r2SCAN predicts that ordered In0.75Ga0.25Te0.75Se0.25 in Cm ([010] axis strained by +1.5%, remaining dimensions unchanged) has a density of states N(E) averaged over approximately E_F ± 0.2 eV of 0.395 states/eV per atom, a strain energy E_s of 1.148 meV/atom and a tension-positive uniaxial stress of 0.982 GPa.
HSEsol predicts that ZnHgS2 in P21/m (on the lattice of CdHgS2) has a calculated band gap of 1.75 eV.
PBEsol+D3 gives In7N3Sb2As2 in P1 (remark: doubtful: it includes the strain energy of another functional's geometry) a formation energy per atom of 0.03 eV atom⁻¹.
LDA predicts that PdTe2 in P-3m1 (-3% biaxial strain parallel to (10-10)) has a calculated band gap of 0.00 eV. Experimentally, unstrained PdTe2 (C6, P-3m1) has a band gap of 0 eV (a metal, no gap).
PBEsol predicts that ordered Al0.75Ga0.25PS3Se in P1 (-1% biaxial strain parallel to (001)) has an atomic volume of 22.6 Å^3/atom.
HSE06 predicts that MgCdGe2As4 in C2 (C2 order) has a calculated band gap of 0.97 eV.
PBEsol gives Pb4CdTe5 in I4/mmm (remark: without LO-TO splitting) a highest phonon wavenumber at q = 0 (without LO–TO splitting) of 125 cm^-1.
LDA predicts that WNbS2Se2 in Pm (+1.6% biaxial (001) strain at constant perpendicular cell length) has a density of states N(E) averaged over approximately E_F ± 0.4 eV of 0.379 states/eV per atom.
PET-OMAD-S (machine-learned potential) predicts that Al4N2AsSb in Pmm2 has a G_VRH of 36.53 GPa, a Young's modulus (Voigt–Reuss–Hill average) of 95.91 GPa, an isotropic Poisson ratio (VRH) of 0.313, a longitudinal wave velocity of the polycrystalline aggregate of 5.674 km s⁻¹, an aggregate shear-wave velocity V_S of 2.961 km s⁻¹ and a Debye temperature from elastic constants of 386.9 K.
GW (G0W0@PBE) gives BN in F-43m a calculated smallest valence-to-conduction band gap at the same k-point of 11.04 eV. In experiments on BN (hexagonal (h-BN), P63/mmc), the smallest direct gap is 6.4 eV (film, 300 K, photocurrent spectroscopy).
TASK gives Al3CuRu4 in R-3m a density of states N(E) averaged over approximately E_F ± 0.2 eV of 0.903 states/eV per atom.
PET-OMAD-S (machine-learned potential) predicts that Pb3HgS4 in P1 has a lowest zone-centre optic mode frequency (negative when imaginary) of 27.83 cm^-1.
r2SCAN predicts that CoRu2W in Pmm2 (at the lattice parameters of NbRu2Co) has a ⟨d_NN⟩ of 2.639 angstrom and a mean bond length between the W site and its 12 nearest neighbours of 2.681 angstrom.
HSE06 predicts that MnBa2P2O8 in C2/m (-1.6% biaxial strain parallel to (001)) has an atomic volume of 16.2 Å^3/atom. Experimentally, unstrained MnBa2P2O8 (P21/c) has a volume of 14.89 Å³/atom (diffraction).
PET-OMat-S (machine-learned potential) predicts that Ca3SiO in Imma (+1% uniaxial strain along [010]) has an atomic volume of 21.3 Å^3/atom. In the lab, unstrained Ca3SiO (Pnma) shows a volume of 20.98 Å³/atom (diffraction).
HSE06 gives Pt5S in C2/m a calculated band gap of 0.00 eV.
HSEsol gives CdAs2 in I4122 (+0.8% biaxial strain in the (100) plane) a calculated band gap of 0.80 eV. In experiments on unstrained CdAs2 (I4122), the band gap is 1.0 eV (approximate value, crystalline).
HSE06 gives TaAlSr2O6 in P4/mmm (initial space group P4/mmm, form 1) a calculated band gap of 4.25 eV.
DD-RSH-CAM gives Ag2CuLiCl4 in Amm2 a calculated band gap of 4.18 eV.
r2SCAN+rVV10 gives MnAu4Se4 in I-42m a formation energy per atom of -0.03 eV atom⁻¹.
PBEsol predicts that CuK5O2Te in P4/mmm has a ρ_calc of 2.739 g cm⁻³, a ⟨d_NN⟩ of 2.482 angstrom, a lattice parameter a of 5.345 angstrom, a cell parameter along the c axis of 8.886 angstrom and a mean bond length between the K site and its 2 nearest neighbours of 2.681 angstrom.
vdW-DF predicts that kesterite ZnCu2GeTe4 has an atomic volume of 30.8 Å^3/atom.
PBE0@PBE gives Cd2CaP2 in P-3m1 a calculated band gap of 2.34 eV. In the lab, it shows a band gap of 1.58 eV (powder, photoluminescence).
HSE06 gives ZnAl2S2TeSe in P1 (on the lattice of ZnGa2S2TeSe) an onset energy of strong light absorption (abs. coeff. 10/μm) of 3.997 eV, a reflectance at 589 nm of 17.52 %, a real part of the complex refractive index at 589 nm of 2.440, an extinction coefficient at 589 nm of 0.000, a real part of the complex refractive index at 193 nm of 2.748 and an extinction coefficient at 193 nm of 1.749.
v2-sregTM predicts that rock-salt GaTe has a density of states N(E) averaged over approximately E_F ± 0.2 eV of 0.416 states/eV per atom and a ⟨v_F⟩ of 10.87 10⁵ m/s.
PBEsol predicts that SnCdBeO4 in P-42_1m has a calculated band gap of 0.55 eV.
vdW-DF-cx predicts that ordered MgS0.25Se0.75 in Amm2 (+1.2% biaxial strain parallel to (001)) has an effective mass of electrons of 0.21 m0.
PBEsol predicts that Cu4Ni5Co in P4/mmm (-0.8% uniaxial deformation along [100]) has a net magnetic moment μ of 0.29 μB per atom.
PBEsol predicts that CoLa2O4 in Cmce (NM calculation) has a density of states N(E) averaged over approximately E_F ± 0.4 eV of 0.385 states/eV per atom and an E − E(FM start) of 181.9 meV per Co atom.
MACE-MPA-0 (machine-learned potential) gives InPbSb in P63mc a C44 of 17.29 GPa, an isotropic Poisson ratio (VRH) of 0.296, a longitudinal wave velocity of the polycrystalline aggregate of 2.257 km s⁻¹, an aggregate shear-wave velocity V_S of 1.214 km s⁻¹ and a Debye temperature from elastic constants of 126.1 K.
MVS predicts that K2HgSiTe4 in I-42m (+1.5% uniaxial strain along [001]) (remark: doubtful) has a harmonic mean of the directional hole effective masses of 0.790 m0.
HSE06 gives Ga4Hf5 in P6_3/mcm a calculated band gap of 0.00 eV.